crystal  symmetry  system  functional  remark  result  observed
Nb4GaC2P  P-6m2  -  GGA-PBEsol  -  volume per atom 13.8 Å^3/atom  -
rhombohedral CaLa$_{2}$O$_{6}$Zr  R3, rhombohedral  -  MACE-MPA-0+D3(BJ) (machine-learned potential)  -  lowest q = 0 optical phonon frequency ν$_{opt}$ (minus sign if imaginary) 111.6 cm^-1  -
orthorhombic Co$_{3}$Ga$_{2}$Ni$_{3}$  Pmmm, orthorhombic  -  GGA-PBEsol  -  length of lattice vector a 3.460 Å; lattice parameter b 3.612 Å; unit-cell parameter c 7.067 Å; ρ$_{calc}$ 9.255 g cm⁻³; nearest-neighbor distance averaged over all atoms 2.462 Å; d$_{min}$(Ga–first shell) 2.462 Å  -
cubic AgPd$_{2}$Zn  Fm$\bar{3}$m, cubic  -  AM05  -  D(E) averaged from about 0.2 eV below to about 0.2 eV above E$_{F}$ 0.185 states/eV per atom; mean Fermi speed 9.604 10⁵ m/s  -
thortveitite-type In$_{2}$O$_{7}$Si$_{2}$  -  biaxially strained by -4.5% in the (010) plane  MACE-MPA-0 (machine-learned potential)  -  ΔE vs. the undeformed cell 37.59 meV atom⁻¹; mean in-plane normal stress in the tension-positive convention -10.86 GPa  -
Pt8Sn  I4/mmm  -  r²SCAN  -  formation energy from the elements -0.17 eV per atom  -
orthorhombic CrMnTi$_{2}$Zr$_{2}$  Cmcm, orthorhombic  -  GGA-PBEsol  -  volume per atom 16.1 Å^3/atom  -
tetragonal HgS$_{3}$Sn$_{2}$  I4/mmm, tetragonal  -  HSE  doubtful: it includes the strain energy of another functional's geometry  formation energy from the elements -0.23 eV per atom  -
rhombohedral F$_{6}$SbTl  R$\bar{3}$, rhombohedral  -  HSE  -  calculated VBM–CBM gap 5.32 eV  -
tetragonal GeInMg$_{2}$Sr  I4mm, tetragonal  -  HSE  doubtful: it includes the strain energy of another functional's geometry  formation energy from the elements -0.43 eV per atom  -
hexagonal SZr$_{2}$  P6$_{3}$/mmc, hexagonal  -  HSE  -  volume per atom 20.1 Å^3/atom  -
HfZr3Se12  Cm  -1.5% uniaxial strain along [010]  r²SCAN  -  hole effective mass (harmonic mean over directions) 0.504 mₑ  -
SrVO3  P21/m  -  GGA-PBEsol  -  volume per atom 14.9 Å^3/atom  SrVO3 (Pm-3m): volume = 11.32 Å³/atom (diffraction)
monoclinic C$_{7}$H$_{5}$FO$_{2}$  P2$_{1}$, monoclinic  -  PET-MAD-S 1.6+D3(BJ) (machine-learned potential)  -  volume per atom 9.6 Å^3/atom  -
monoclinic AsCl$_{3}$  P2$_{1}$/c, monoclinic  at 8 GPa  rev-vdW-DF2  -  calculated smallest valence-to-conduction band gap at the same k-point 2.728 eV  -
AgInSn5  P4/mmm  -  GGA-PBEsol  without LO-TO splitting  highest-frequency Γ mode without LO–TO splitting 126 cm^-1  -
cubic Br$_{4}$Si  I$\bar{4}$3m, cubic  at 1 GPa  HSE06+D3  -  calculated VBM–CBM gap 5.31 eV  -
cubic Cs$_{2}$H$_{6}$Si  Fm$\bar{3}$m, cubic  +2% [001] uniaxial strain  HSE  -  ρ$_{calc}$ 3.172 g cm⁻³; nearest-neighbor distance averaged over all atoms 1.929 Å; d$_{min}$(Si–first shell) 1.607 Å; largest Si–ligand distance in the first coordination shell 1.609 Å; mean ε$_{trans}$ -0.521 %  -
triclinic Cu$_{4}$NbTi$_{4}$W$_{3}$  P$\bar{1}$, triclinic  at 2.5 GPa  r²SCAN  -  largest Nb–ligand distance in the first coordination shell 3.166 Å; volume change -1.340 %  -
Sc5AgAu4  P4/mmm  -  r²SCAN  -  volume per atom 19.6 Å^3/atom  -
tetragonal CoFe$_{6}$Ni$_{3}$  P4mm, tetragonal  -  GGA-PBEsol  -  volume per atom 10.8 Å^3/atom  -
tetragonal ordered Sn$_{0.5}$Si$_{0.5}$P  I$\bar{4}$2d, tetragonal  -  r²SCAN  -  D(E) averaged from about 0.2 eV below to about 0.2 eV above E$_{F}$ 0.118 states/eV per atom  -
hexagonal C$_{2}$CdSiTi$_{4}$  P$\bar{6}$m2, hexagonal  -  LDA  -  volume per atom 13.2 Å^3/atom  -
trigonal HgPbS$_{2}$  P3m1, trigonal  -  PET-MAD-S 1.6 (machine-learned potential)  -  volume per atom 30.7 Å^3/atom  -